First-principles data

TaTiCo6 (space group P4/mmm) | PET-OMat-S (machine-learned potential) | formation energy -0.25 eV per atom
C2SiN4 (space group Cc) | GGA-PBE | volume 7.6 Å³ per atom
antiperovskite Na3OCl, +2% biaxial (111) strain at constant perpendicular cell length | TASK | hole mass (harmonic mean over directions) 3.676 m_e
LaAgO2 (space group P-6m2), (0001) in-plane biaxial strain of -1.5% | PET-OMat-S (machine-learned potential) | energy relative to the unstrained cell 3.356 meV/atom | mean in-plane stress, positive in tension -1.982 GPa
hexagonal Mg2Ni (space group P6222), -1% biaxial strain in the (11-20) plane | GGA-PBEsol | strain normal to the (11-20) plane 0.663 %
In6CS (space group P-6m2) | MACE-MPA-0 (machine-learned potential) | volume 27.5 Å³ per atom
BN (space group P-6m2), starting from the P-6m2 structure | GFN1-xTB (tight binding) | volume 9.3 Å³ per atom; vs expt.: BN (F-43m): volume 5.91 Å³/atom (diffraction)
In2O3 (space group C2/m) | HSE | calculated smallest direct gap 2.571 eV; vs expt.: In2O3 (cubic, Ia-3): band gap 2.8 eV (direct)
ordered Ge0.2Si0.8 (space group C2/m), +3% [010] uniaxial strain | GGA-PBE | hole mass (harmonic mean over directions) 0.193 m_e | energy relative to the unstrained cell 8.421 meV/atom | uniaxial stress, positive in tension 4.249 GPa
ordered Sc0.8Al0.2N (space group I4/mmm), at 5 GPa | GGA-PBEsol | volume 10.5 Å³ per atom
Ni4Mn3Al (space group Im-3m) | optB88-vdW | density of states within about 0.2 eV of the Fermi level 0.788 states/eV per atom | spin polarisation near the Fermi level -46.94 % | largest spin moment on one atom 3.442 μB
BiLuO3 (space group P3m1) | PBE+D3 | calculated smallest direct gap 1.535 eV
Ni2TeSe2O8 (space group C2/c) | r²SCAN | magnetic moment 0.00 μB per atom
HfSiGe2 (space group P-4m2) | DFT-LDA | density of states within about 0.2 eV of the Fermi level 0.486 states/eV per atom | mean Fermi velocity 3.034 10⁵ m/s
YFe4B4 (space group P42/n) | GGA-PBE | magnetic moment 0.09 μB per atom
Co2Cu (space group P-3m1) | GGA-PBEsol | formation energy 0.07 eV per atom
fluorite-type CoSi2 (space group Fm-3m) | GGA-PBEsol | volume 12.5 Å³ per atom; vs expt.: volume 12.87 Å³/atom (diffraction)
rhombohedral BaTiO3, (0001) in-plane biaxial strain of +1.5% | WC | volume 13.1 Å³ per atom; vs expt.: unstrained BaTiO3 (R3m): volume 12.83 Å³/atom (diffraction)
AgCuSe (space group P4/nmm) | GGA-PBEsol | lattice constant a 4.068 Å | lattice constant c 6.112 Å | density 8.223 g/cm³ | mean distance to the nearest neighbour 2.611 Å | shortest distance from Ag to its first shell of neighbours 2.693 Å | longest distance from Ag to its first shell of neighbours 2.890 Å; vs expt.: a = 4.07, c = 6.29 Å (eucairite), density 7.91 g/cm³ (tetragonal)
PbO, sheet | RPBE | electron affinity 1.96 eV
Ag6SiMoO8 (space group R3) | GGA-PBE | volume 15.8 Å³ per atom
CoAl3 (space group P4/mmm), (001) in-plane biaxial strain of +0.8% | GGA-PBEsol | lowest optical phonon at the zone centre (negative if imaginary) 101.2 cm⁻¹
CdHgZnTe3 (space group Cm) | r²SCAN | formation energy -0.43 eV per atom
ZrTaC (space group P3m1) | GGA-PBE | density of states within about 0.2 eV of the Fermi level 1.012 states/eV per atom | mean Fermi velocity 2.748 10⁵ m/s